Computed values

- C$_2$N$_4$O$_4$Te$_3$ [C2/c, monoclinic], P = 1.5 GPa: HSE06+D3 calculated band gap 1.1 eV
- tetragonal molybdenum digermanide, uniaxial strain ε = +1.6% along [110]: N12-SX calculated band gap 0.0 eV; vs lab value: unstrained MoGe2 (phase not stated): band gap 0 eV (metallic, no gap)
- CdPbHg$_4$Se$_2$Te$_4$ [C2, monoclinic]: DD-RSH-CAM calculated band gap 1.8 eV
- In5N3As2 [I4/mmm], at 3 GPa: OFR2 calculated band gap 0.0 eV
- Ba2MgS2Br2 [I4/mmm], +3.6% biaxial strain in the (001) plane, other dimensions held: r²SCANh calculated band gap 3.7 eV
- C$_2$H$_8$ClNOGe [P-1, triclinic], lattice parameters set to C$_2$H$_8$ClNOSi values: HSE06+D3(BJ) calculated band gap 5.4 eV
- WAl$_5$ [R32, rhombohedral], under biaxial strain of -1% in the (10-10) plane: PBEsol calculated band gap 0.0 eV
- hexagonal diamond elemental silicon [P6$_3$/mmc, hexagonal], [0001]–[1-100] shear strain: +1.5%: HSE06 calculated band gap 0.9 eV; vs lab value: unstrained Si (4-layer polytype, P63/mmc): band gap 1.2 eV (optical transmission)